{"formula": "magnesium pyrovanadate (Mg₂V₂O₇)", "sg": "C2/m", "xc": "HSEsol", "average volume per atom [Å3/atom]": 11.7, "measured": "Mg2V2O7 (P-1): volume 12.13 Å³/atom (diffraction)"}
{"formula": "CrAuTe4", "sg": "P2/m", "xc": "optPBE-vdW", "remark": "not the ground state", "average volume per atom [Å3/atom]": 28.7}
{"formula": "Sn₃Si₅GeC₃", "sg": "Cm", "case": "(001)-plane biaxial strain: -3%", "xc": "HISS+SOC", "average volume per atom [Å3/atom]": 16.9}
{"formula": "AlGaO₃", "sg": "Cmc2₁", "xc": "r2SCAN+D3(BJ)", "average volume per atom [Å3/atom]": 9.8}
{"formula": "In₂PdNi", "sg": "P4/mmm", "xc": "PET-OMat-S (machine-learned potential)", "average volume per atom [Å3/atom]": 17.0}
{"formula": "Hg₂MoWO₈", "sg": "C2", "xc": "DFT (r2SCAN)", "average volume per atom [Å3/atom]": 13.7}
{"formula": "ZrTa₂Pd₃Zn₆", "sg": "Imm2", "xc": "HISS", "average volume per atom [Å3/atom]": 15.4}
{"formula": "La₂CuAuZn₄Sn₂", "sg": "Amm2", "xc": "r2SCAN+D3(BJ)", "average volume per atom [Å3/atom]": 20.9}
{"formula": "ordered Al₂Se₁.₅S₁.₅", "sg": "P1", "xc": "r2SCAN+rVV10", "average volume per atom [Å3/atom]": 23.1}
{"formula": "NaLi₂Se₂S₇", "sg": "Imm2", "xc": "hybrid DFT (HSE06)", "average volume per atom [Å3/atom]": 21.7}
{"formula": "half-Heusler TiIrAs", "case": "at 2 GPa", "xc": "DFT (r2SCAN)", "average volume per atom [Å3/atom]": 16.9}
{"formula": "Ca2ZnO3", "sg": "Cmc21", "xc": "rigid-ion Morse (force field)", "average volume per atom [Å3/atom]": 14.8}
{"formula": "Ti₆O", "sg": "P3̄1m", "case": "[0001] axis strained uniaxially by +2.4%", "xc": "DFT-PBEsol", "average volume per atom [Å3/atom]": 15.0, "measured": "unstrained Ti6O (P-31m): volume 15.43 Å³/atom (diffraction)"}
{"formula": "ordered Sn₀.₅Ge₀.₂Si₀.₃", "sg": "Imm2", "case": "(100)-plane biaxial strain: -2.4%", "xc": "hybrid DFT (HSE06)", "average volume per atom [Å3/atom]": 26.7}
{"formula": "LuCu₄In", "sg": "F4̄3m", "xc": "WC", "average volume per atom [Å3/atom]": 14.8}
{"formula": "Hf4PdIn", "sg": "P2/m", "xc": "hybrid DFT (HSE06)", "average volume per atom [Å3/atom]": 21.0}